DFT results

La5B2N6 in C2/m | r²SCAN+rVV10 | volume per atom: 15.4 Å^3/atom [observed: volume 15.60 Å³/atom (diffraction)]
YCuTe$_{2}$ in P3m1, temperature: 600, carriers: electrons, doping: 19 | r2SCAN | AMSET peak σS² along the most favourable axis divided by σS² along the least favourable axis at equal n-type doping and 600 K: 30.9 | peak dimensionless figure of merit for electron carriers at 600 K with an assumed phonon thermal conductivity κ$_{ph}$: 1.05 | electron DP constant: 1.2 eV | ε$_{∞}$ (AMSET input): 10.8
Zr4Ta2C5 in C2/m | r2SCAN | net magnetic moment μ: 0.00 μ_B/atom
Cu$_{2}$ZnGeTe$_{2}$Se$_{2}$ in C2 | r²SCAN+rVV10 | bulk elastic modulus: 64 GPa
imiterite (Ag$_{2}$HgS$_{2}$) | derived from AMSET without the carriers' screening of phonons (r²SCAN's bands fitted to HSE06's, with spin-orbit coupling), and from the phonons' Boltzmann equation (r²SCAN+rVV10) | ZT_max (n-type, T = 600 K, κ$_{ph}$ scaled from 300 K): 0.576
potassium tetrabromoindate in Pnna | HSE06 | theoretical bandgap energy: 4.20 eV
Zr$_{3}$WN$_{6}$ in Iba2 | r²SCAN+rVV10 | enthalpy of formation: -1.45 eV/atom
Mn$_{2}$CuAl$_{3}$(131) in Cmmm | r2SCAN | E$_{surf}$: 1.49 J m⁻²
CaThN$_{2}$ in R-3m | r²SCANh | theoretical bandgap energy: 2.25 eV
Ba2P6O17 in P21 | r²SCAN+rVV10 | crystallographic density D$_{x}$: 3.52 g/cm³ | energy above the convex hull of competing phases: -3 meV atom⁻¹ | cohesive energy E$_{c}$: 5.58 eV/atom
Sc5Co2 in C2/c | r2SCAN | elastic shear modulus: 23 GPa | elastic modulus (E): 63 GPa
Ba$_{2}$Ag$_{3}$Hg$_{2}$ in Cmcm | G0W0 from r²SCAN | τ$_{e}$ at 2 eV (G₀W₀): 4.0 fs | G0W0 electron inelastic scattering length at 2 eV: 1.7 nm | G0W0 electron inelastic scattering length at 5 eV: 0.5 nm | G0W0 quasiparticle lifetime of holes 2 eV below the Fermi level: 4.2 fs | hole IMFP at 2 eV (G0W0): 1.9 nm